## Ta3CN2 in Imm2
PET-MAD-S 1.6 (machine-learned potential) results
V/N: 11.7 A^3/atom

## Al2S3 in Cc, monoclinic, cell parameters taken from Al2Se3
GW (G0W0@PBE) results
theoretical E_gap: 4.09 eV
observed: unstrained Al2S3 (P61): band gap = 4.1 eV

## TiWGe2Si2 in C2
MACE-MPA-0 (machine-learned potential) results
bulk modulus: 175 GPa

## InAl2N3 in Cmc21, orthorhombic, cell parameters taken from YAl2N3
DFT-PBEsol results
theoretical E_gap: 1.84 eV

## Ga8TeSe7 in P3m1, trigonal
PBE+D3(BJ) results
ΔEf: -0.51 eV per atom

## La2LuAlO6 in C2/m, -0.8% uniaxial strain along [001]
PBE+D3 results
effective mass of electrons: 0.82 m_0

## anti-Ruddlesden–Popper Ca4As2O, under uniaxial strain of -1% in the [001] direction
TPSS results
effective mass of electrons: 0.27 m_0

## YGa3Al2N6 in Cm
DFT-PBE results
effective mass of electrons: 0.21 m_0

## TiPtAl2 in Fm-3m, cubic, under uniaxial strain of +0.5% in the [110] direction
DFT-PBE results
V/N: 15.2 A^3/atom

## hexagonal-diamond Ge
DFT-PBE results
remark: without LO-TO splitting
highest optical phonon frequency at Γ: 279 1/cm
observed: highest zone-centre phonon = 299 cm⁻¹ (4-layer polytype, powder, Raman)

## 24R-SiC in R3m, rhombohedral, +1.2% (0001) biaxial strain
MACE-MPA-0 (machine-learned potential) results
E(ε) − E(0): 5.351 meV/atom
average in-plane stress (tensile positive): 6.647 GPa

## AgGeF6 in P-1, triclinic
DFT-PBEsol results
D_calc: 4.595 g/cc
average nearest-neighbor distance ⟨dNN⟩: 1.851 Å
cell length a: 4.963 Å
lattice parameter b: 5.172 Å
lattice parameter c: 5.401 Å
average nearest-neighbor distance at the 6-coordinate Ge site: 1.822 Å

## Ca4As2S in P3m1, trigonal
LAK results
remark: doubtful
density of states within about 0.2 eV of the Fermi energy: 0.479 states/eV per atom

## Pb2ZrTiO6 in P4mm, tetragonal
r2SCAN+rVV10 results
remark: without LO-TO splitting
highest optical phonon frequency at Γ: 806 1/cm

## SiGe in P63/mmc, hexagonal, under uniaxial strain of -2.4% in the [11-20] direction
PET-OMat-S (machine-learned potential) results
V/N: 21.6 A^3/atom

## SnMoS4 in P-6m2, hexagonal, -2% (0001) biaxial strain
PBE+D3(BJ) results
V/N: 18.8 A^3/atom